Simulation summary

CO2 (C2/c, monoclinic) (at 3 GPa) was studied in EV93, where its electron band mass equals 0.73 m0.

Within OFR2, BrI3La2O4Y2 (I4mm, tetragonal) (lattice fixed to that of La2Bi2O4I3Br) is found to have a calculated band-gap energy of 3.68 eV.

AuPdV2 (P4/mmm, tetragonal) (lattice fixed to that of V2PdCu) was studied in LDA, where its D(E) averaged from about 0.2 eV below to about 0.2 eV above E_F equals 0.859 states/eV per atom and its average v_F equals 3.617 10⁵ m/s.

Within PBEsol, NaO (P6_3/mmc, hexagonal) is found to have an electron band mass of 0.71 m0.

CHf3N2Nb (Imm2, orthorhombic) (uniaxial strain ∥ [001]: -0.5%) was studied in PBEsol, where its average volume per atom equals 12.9 Å³ per atom.

GeLaNPd (P4/nmm, tetragonal) was studied in PBEsol+DMFT, where its calculated band-gap energy equals 0.00 eV.

Within GW (G0W0@r2SCAN), C10H6Cl2N2S2 (P-1, triclinic) is found to have a calculated smallest valence-to-conduction band gap at the same k-point of 4.461 eV.

Within PBEsol, Pd7Ti2 (C2/m, monoclinic) is found to have an average volume per atom of 15.3 Å³ per atom.

AlCaPt2Sn (P4/nmm, tetragonal) was studied in MS-B86bl, where its ΔH_f equals -0.88 eV/atom.

Within TM, Al2Cu3Zn (P4/mmm, tetragonal) is found to have a D(E) averaged from about 0.2 eV below to about 0.2 eV above E_F of 0.212 states/eV per atom.

Within PBEsol, KSrCO3F (P-6m2) is found to have a cell length a of 5.238 angstrom, a unit cell dimension c of 4.695 angstrom, a D_calc of 3.063 g/cm3, a mean distance to the closest neighbouring atom of 1.829 angstrom, a minimum first-shell coordination distance d_min of F of 2.347 angstrom and a distance from fluorine to the furthest atom in its first coordination sphere of 2.347 angstrom. In experiments on it, a = 5.26, c = 4.696 Å.

Fe5Si (P-62m, hexagonal) (+1% biaxial strain parallel to (0001), zero out-of-plane strain) was studied in BLYP, where its D(E) averaged from about 0.2 eV below to about 0.2 eV above E_F equals 1.181 states/eV per atom, its spin polarization near E_F equals -53.71 % and its highest spin magnetic moment among all atomic sites equals 2.444 μB.

Within PBEsol, Mo2NiW2 (P1, triclinic) (+1.5% biaxial strain parallel to (001), zero out-of-plane strain) (remark: doubtful: it relaxed to a cell whose proportions differ from the given one's by over 8%) is found to have a D(E) averaged from about 0.2 eV below to about 0.2 eV above E_F of 1.056 states/eV per atom, an E_strained − E_unstrained of 11.37 meV per atom and a half-trace of the in-plane stress tensor (compression negative) of 8.329 GPa.

NiRu7 (P-6m2, hexagonal) ((10-10) biaxial strain, ε = -1.5%) was studied in r2SCAN, where its unit cell dimension c equals 4.170 angstrom, its D_calc equals 12.24 g/cm3, its mean distance to the closest neighbouring atom equals 2.581 angstrom, its minimum first-shell coordination distance d_min of Ru equals 2.562 angstrom, its distance from ruthenium to the furthest atom in its first coordination sphere equals 2.799 angstrom and its perpendicular strain ε_⊥ along the (10-10) normal equals 1.207 %.

Within LDA, Cd5SeTe4 (I-4m2) (remark: doubtful: it includes the strain energy of another functional's geometry) is found to have a ΔH_f of -0.38 eV/atom.

FeZn5Zr6 (Immm, orthorhombic) was studied in PBEsol, where its D(E) averaged from about 0.4 eV below to about 0.4 eV above E_F equals 0.620 states/eV per atom, its spin polarization near E_F equals 13.67 %, its G_VRH equals 40.54 GPa, its VRH Young's modulus equals 109.5 GPa, its highest spin magnetic moment among all atomic sites equals 0.481 μB and its Poisson's ratio (Voigt–Reuss–Hill average) equals 0.350.

Within SCAN+rVV10, Ge2MgSSe2 (P-3m1, trigonal) is found to have a ΔH_f of -0.59 eV/atom.

Within r2SCAN, BaLa2O2 (I4/mmm, tetragonal) ((110) biaxial strain, ε = +3%) is found to have an average volume per atom of 36.5 Å³ per atom.

Fe5GaNi6 (C2/m, monoclinic) was studied in r2SCAN, where its D_calc equals 8.565 g/cm3, its mean distance to the closest neighbouring atom equals 2.472 angstrom, its cell length a equals 12.32 angstrom, its lattice parameter b equals 5.123 angstrom, its unit cell dimension c equals 4.310 angstrom and its lattice angle β of the conventional cell equals 91.58 °.

Within r2SCAN, Cu4GeMg2S6Se2Si (Cm, monoclinic) (at 20 GPa) is found to have an average volume per atom of 15.9 Å³ per atom.

Within r2SCAN, CdCu2La2Zn (P-3m1, trigonal) is found to have a D_calc of 7.076 g/cm3, a mean distance to the closest neighbouring atom of 2.835 angstrom, a cell length a of 4.585 angstrom, a unit cell dimension c of 15.02 angstrom and an average distance from the Cu site to its 3 nearest neighbors of 2.647 angstrom.

RaSSrTe (R3m, rhombohedral) was studied in MS1, where its hole effective mass m_h* harmonically averaged over directions equals 0.554 m0.

LaMnNP (P4/nmm, tetragonal) (+3% biaxial strain parallel to (001), zero out-of-plane strain) was studied in HSE06, where its calculated band-gap energy equals 0.00 eV.

ZrMo3 (Fm-3m) (on the lattice of TiMo3) was studied in r2SCAN, where its calculated band-gap energy equals 0.00 eV.

Within Stillinger-Weber (force field), S2SeTeZn4 (P3m1, trigonal) is found to have a C44 of 29.46 GPa, a Poisson's ratio (Voigt–Reuss–Hill average) of 0.332, an aggregate compressional wave velocity V_P of 5.498 km s⁻¹, a shear sound speed (polycrystalline) of 2.758 km s⁻¹ and a Debye temperature from elastic constants of 323.9 K.

Within PBEsol, CdHg2Te5Zn2 (R3m, rhombohedral) is found to have a ΔH_f of -0.27 eV/atom.

Al2CoCuPt2Ta2 (P-4m2, tetragonal) was studied in PBEsol, where its ΔH_f equals -0.44 eV/atom.

Within r2SCAN+rVV10, Ba2MnNbO6 (Fm-3m) (spins ferromagnetic) is found to have a net magnetization of 0.40 μ_B/atom.

Within LDA, CoNi4PdPt2Si4 (Amm2, orthorhombic) is found to have a D(E) averaged from about 0.4 eV below to about 0.4 eV above E_F of 0.359 states/eV per atom.

Co3Sc2Si (P6_3/mmc, hexagonal) was studied in r2SCAN, where its C33 equals 290.1 GPa, its C44 equals 65.82 GPa, its Poisson's ratio (Voigt–Reuss–Hill average) equals 0.279, its aggregate compressional wave velocity V_P equals 6.807 km s⁻¹, its shear sound speed (polycrystalline) equals 3.766 km s⁻¹ and its Debye temperature from elastic constants equals 527.5 K.

IrLa2 (R-3m, rhombohedral) was studied in LDA, where its calculated band-gap energy equals 0.00 eV.

A two-dimensional structure of CdO6Pb5 was studied in vdW-DF-cx, where its ionisation energy equals 4.62 eV.